First-principles data

As measured, WB2 (P63/mmc) has a = 2.986, c = 13.887 Å (polycrystal, Guinier X-ray powder diffraction).
Task: estimate the PBE0 result for hP12-WB2.
Answer: lattice constant a 3.008 Å and lattice constant c 13.875 Å

Q: What does optB86b-vdW give for cubic CeOs4P12 (Im-3, no. 204)?
A: The magnetic moment is 0.00 μB/atom.

Task: estimate the B3LYP result for C15 LuFe2 (Fd-3m, no. 227).
Answer: volume 16.7 Å³/atom

Task: estimate the OFR2 result for B19 MoPt.
Answer: volume 14.9 Å³/atom

Task: estimate the PBE+D3 result for AgPd(IO3)3 (P-1).
Answer: calculated least direct gap 1.55 eV

In the lab, Be3Mn4Si3O12S (P-43n) shows a bulk modulus of 111 GPa (helvite, single crystal, single-crystal compression).
Task: estimate the SCAN result for Be3Mn4Si3O12S (P-43n).
Answer: bulk modulus 124 GPa

Q: What does r²SCAN0 give for triclinic Hg7InS6Cl5 (P-1, no. 2) (on the r2SCAN+rVV10 structure)?
A: The calculated least direct gap is 3.43 eV.

In experiments on BiSI (Pnma), the smallest direct gap is 1.63 eV (room-temperature photoluminescence peak).
Task: estimate the rVV10 result for demicheleite-(I) (BiSI) (Pnma).
Answer: calculated least direct gap 1.59 eV